[DFT-PBEsol] Nb3Sb [Pm-3n], uniaxial strain ε = -2.4% along [001]: resistivity from phonons at 300 K (in the basal plane) = 59.74 μΩ cm, resistivity from phonons at 300 K (along c) = 53.79 μΩ cm, electron-phonon coupling constant λ = 0.322, electrons' mean free path at 300 K = 6.301 nm [experiment: unstrained Nb3Sb (Pm-3n): resistivity = 70 μΩ cm (single crystal, 295 K, spot-welded leads), resistivity = 72 μΩ cm (single crystal, 300 K, four-probe ac), electron–phonon coupling constant = 0.3 (polycrystal, by McMillan's formula, McMillan equation)]
[DFT-PBEsol] fcc Ca [Fm-3m], -4.5% biaxial strain in the (001) plane, other dimensions held (remark: doubtful): resistivity from phonons at 300 K (in the basal plane) = 15.91 μΩ cm, resistivity from phonons at 300 K (along c) = 16.71 μΩ cm, electron-phonon coupling constant λ = 0.167, electrons' mean free path at 300 K = 13.55 nm [experiment: unstrained Ca (Fm-3m): resistivity = 3.6 μΩ cm (298 K, conductivity), resistivity = 3.42 μΩ cm (298 K)]